DFT results

Zr2N2Te in Immm, no. 71, +2% biaxial strain parallel to (001)
functional: PET-OMat-S (machine-learned potential)
mean atomic volume: 20.3 Å³/atom

HgS (mercuric sulfide) in I-4m2, no. 119
functional: SCAN
mean atomic volume: 25.9 Å³/atom
observed: HgS (F-43m): volume = 25.05 Å³/atom (diffraction)

Ca4H6BrCl in C2/m, no. 12, uniaxially strained by -1.5% along [010]
functional: DFT (r2SCAN)
mean atomic volume: 14.5 Å³/atom

Ge3STe2 in Cm, no. 8
functional: hybrid DFT (HSE06)
mean atomic volume: 25.5 Å³/atom

CuAuSn6 in R-3, no. 148
functional: HISS
mean atomic volume: 24.2 Å³/atom

TiWNbC3 in P3m1, no. 156
functional: DFT-PBEsol
mean atomic volume: 10.4 Å³/atom

CdSnSTe in P2/m, no. 10
functional: DFT (r2SCAN)
mean atomic volume: 26.0 Å³/atom

Ba4MgIn3 in R-3m, no. 166
functional: DFT-PBEsol
mean atomic volume: 36.8 Å³/atom

RbUO3Cl in P21/m, no. 11, uniaxially strained by +2% along [100]
functional: DFT-PBEsol
mean atomic volume: 21.0 Å³/atom
observed: unstrained RbUO3Cl (P21/m): volume = 20.88 Å³/atom (296 K, diffraction)

YLuCr2O8 in I-4m2, no. 119, AFM stacking of FM (001) layers
functional: DFT-PBEsol
mean atomic volume: 12.7 Å³/atom

HfZrO4 in I41/a, +1% biaxial strain in the (001) plane
functional: DFT-PBEsol
mean atomic volume: 11.1 Å³/atom

Hf4Ag3AuCu16 in P-43m
functional: DFT (r2SCAN)
mean atomic volume: 13.7 Å³/atom

GaTaO4 in P-421m
functional: DFT (r2SCAN)
mean atomic volume: 10.8 Å³/atom

MgTiAg4 in Cmmm, no. 65
functional: DFT-PBEsol
mean atomic volume: 16.7 Å³/atom

PtSiCSn in Pmm2
functional: DFT-PBEsol
mean atomic volume: 16.9 Å³/atom

K2Al2Se3S in Pm, no. 6
functional: MACE-MPA-0 (machine-learned potential)
mean atomic volume: 32.1 Å³/atom